{"formula": "Y4SiSb2", "sg": "I-42d", "case": "As substituting for Sb, 1 in 8", "xc": "DFT-PBEsol", "near-Fermi-level density of states (DOS, window half-width ≈ 0.4 eV) [states/eV per atom]": 0.777}
{"formula": "CdPbS2", "sg": "P4/mmm, no. 123", "xc": "SCAN+rVV10", "volume per atom [Å^3/atom]": 23.1}
{"formula": "GeSi4", "sg": "I-4m2, no. 119", "case": "neutral Si vacancy defect (Vac_Si) (site 1 of 5), 50-atom simulation cell, Si-rich chemical potentials", "xc": "DFT-PBEsol", "remark": "doubtful: a label or description may not fit the structure that was computed", "defect formation enthalpy ΔHf [eV]": 3.18}
{"formula": "Ni8Cu3", "sg": "C2/m", "xc": "DFT-HSE06", "near-Fermi-level density of states (DOS, window half-width ≈ 0.4 eV) [states/eV per atom]": 0.297, "spin polarization near EF [%]": -27.80, "largest local magnetic moment (spin contribution) [Bohr magnetons]": 0.905}
{"formula": "MgZn3SeTe3", "sg": "Cm", "case": "(010) surface, 10.7 Å film", "xc": "PET-OMAD-S (machine-learned potential)", "surface energy [J/m2]": 0.27}
{"formula": "Sc4FeRh3", "sg": "I4/mmm", "case": "neutral Sc-on-Rh antisite (site 2 of 2), 32-atom cell", "xc": "r2SCAN+SOC", "remark": "doubtful: the average over energy may be far from the value at the Fermi level itself, and can even change the other way", "near-Fermi-level density of states (DOS, window half-width ≈ 0.4 eV) [states/eV per atom]": 0.404}
{"formula": "HgZn2S2Te", "sg": "P3m1, no. 156", "xc": "HISS", "calculated largest eigenvalue gap in the neighborhood of the Fermi level [eV]": 1.079, "calculated energy separation between the highest filled and lowest empty states [eV]": 1.079}
{"formula": "CoS2Cl2", "sg": "C2/m", "case": "(001) surface, 20.9 Å film", "xc": "MACE-MPA-0 (machine-learned potential)", "surface energy [J/m2]": 0.18}
{"formula": "Sb3AsS6", "case": "Se substituting for S (site 4 of 6) in a sheet, 1 in 18", "xc": "TASK", "remark": "doubtful", "electron affinity [eV]": 3.91}
{"formula": "Ni2SiO4 spinel", "xc": "optB86b-vdW", "largest local magnetic moment (spin contribution) [Bohr magnetons]": 1.559, "lab value": "Ni2SiO4 (Pnma): ordered moment = 2.03 μB (for Ni, 2 K, neutron powder diffraction)"}
{"formula": "ScMnCo2C", "sg": "P2/m", "case": "Fe substituting for Co, 1 in 12", "xc": "DFT-PBEsol", "a [Å]": 3.785, "unit cell dimension b [Å]": 3.786, "cell parameter along the c axis [Å]": 3.809, "average bond length at the dopant site (2 nearest neighbors) [Å]": 1.889, "relative change in mean atomic volume [%]": 0.203}
{"formula": "TiNb7", "sg": "I4/mmm, no. 139", "case": "Hf atom occupying a Nb lattice site (Hf_Nb) (site 1 of 3), on 1 of 28 sublattice sites", "xc": "r2SCAN+SOC", "near-Fermi-level density of states (DOS, window half-width ≈ 0.4 eV) [states/eV per atom]": 1.465}